DFT results

* MgZnSe2 [R-3m]: GGA-PBE unit cell dimension a 3.850 Å, c lattice constant 18.84 Å, density ρ 5.100 g/cm³, nearest-neighbor distance averaged over all atoms 2.707 Å, smallest separation between any zinc atom and another atom 2.693 Å
* Fe<sub>2</sub>MoB<sub>4</sub> [No. 71]: GGA-PBE unit cell dimension a 2.983 Å, b lattice parameter 3.093 Å, c lattice constant 12.59 Å, density ρ 7.172 g/cm³, nearest-neighbor distance averaged over all atoms 1.944 Å, shortest bond length from Fe to its first coordination sphere 2.060 Å; vs measured: a = 2.987, b = 3.097, c = 12.75 Å (single crystal, 293 K, single-crystal X-ray diffraction, on the paper's own axes)
* Ga<sub>3</sub>Sc<sub>4</sub>BN<sub>8</sub> [No. 6], under 1.5 GPa pressure: GGA-PBE unit cell dimension a 5.891 Å, b lattice parameter 3.360 Å, c lattice constant 9.920 Å, density ρ 4.328 g/cm³, nearest-neighbor distance averaged over all atoms 1.897 Å, shortest bond length from Ga to its first coordination sphere 1.914 Å
* cubic TiCaO<sub>3</sub>, under 16 GPa pressure: r²SCAN unit cell dimension a 3.768 Å, density ρ 4.219 g/cm³, nearest-neighbor distance averaged over all atoms 2.040 Å, shortest bond length from Ti to its first coordination sphere 1.884 Å, longest Ti–neighbour distance in the first coordination sphere 1.884 Å, change in cell volume -6.847 %; vs measured: TiCaO3 (Pnma) at ambient pressure: density = 4.1 g/cm³ (293 K); TiCaO3 (perovskite (E2_1), Pm-3m) at ambient pressure: a = 3.81 Å (indexed as cubic perovskite type)
* Zn5STe4 [R3m]: GGA-PBEsol unit cell dimension a 4.201 Å, c lattice constant 51.34 Å, density ρ 5.519 g/cm³, nearest-neighbor distance averaged over all atoms 2.533 Å, shortest bond length from Te to its first coordination sphere 2.596 Å, longest Te–neighbour distance in the first coordination sphere 2.628 Å
* Pd<sub>2</sub>CaAs<sub>2</sub> [No. 139], biaxially strained by +1% in the (001) plane: GGA-PBEsol unit cell dimension a 4.323 Å, c lattice constant 10.03 Å, density ρ 7.135 g/cm³, nearest-neighbor distance averaged over all atoms 2.648 Å, shortest bond length from Ca to its first coordination sphere 3.296 Å, longest Ca–neighbour distance in the first coordination sphere 3.311 Å; vs measured: unstrained Pd2CaAs2 (ThCr2Si2-type, collapsed tetragonal, I4/mmm): a = 4.282, c = 10.088 Å (powder XRD)
* CoFeB<sub>2</sub> [No. 119], biaxially strained by -2.25% in the (001) plane: GGA-PBE unit cell dimension a 2.877 Å, c lattice constant 14.93 Å, density ρ 7.333 g/cm³, nearest-neighbor distance averaged over all atoms 1.945 Å, shortest bond length from B to its first coordination sphere 1.789 Å, longest B–neighbour distance in the first coordination sphere 1.789 Å
* NbW3Mo2 [Amm2], +1.5% uniaxial strain along [010]: r²SCAN unit cell dimension a 3.175 Å, b lattice parameter 4.584 Å, c lattice constant 13.40 Å, density ρ 14.24 g/cm³, nearest-neighbor distance averaged over all atoms 2.724 Å, shortest bond length from Mo to its first coordination sphere 2.704 Å
* PdFe [No. 194]: GGA-PBEsol unit cell dimension a 2.669 Å, c lattice constant 8.575 Å, density ρ 10.18 g/cm³, nearest-neighbor distance averaged over all atoms 2.640 Å, shortest bond length from Pd to its first coordination sphere 2.640 Å, longest Pd–neighbour distance in the first coordination sphere 2.669 Å
* WMoSe2Te2 [Pm], -1% uniaxial strain along [100]: rev-vdW-DF2 unit cell dimension a 6.018 Å, b lattice parameter 3.407 Å, c lattice constant 13.66 Å, density ρ 8.218 g/cm³, nearest-neighbor distance averaged over all atoms 2.641 Å, shortest bond length from Se to its first coordination sphere 2.538 Å
* Nb, under 15 GPa pressure: GGA-PBEsol unit cell dimension a 3.194 Å, density ρ 9.471 g/cm³, nearest-neighbor distance averaged over all atoms 2.766 Å, shortest bond length from Nb to its first coordination sphere 2.766 Å, longest Nb–neighbour distance in the first coordination sphere 2.766 Å, change in cell volume -6.875 %; vs measured: Nb (Im-3m) at ambient pressure: density = 8.6 g/cm³ (wire); Nb (bcc, Im-3m) at ambient pressure: a = 3.301 Å (293 K, hydrogen-free)
* ZrHf<sub>3</sub>O<sub>8</sub> [No. 38], uniaxial strain ε = -0.8% along [100]: GGA-PBEsol unit cell dimension a 3.544 Å, b lattice parameter 7.177 Å, c lattice constant 10.30 Å, density ρ 9.565 g/cm³, nearest-neighbor distance averaged over all atoms 2.070 Å, shortest bond length from Zr to its first coordination sphere 2.068 Å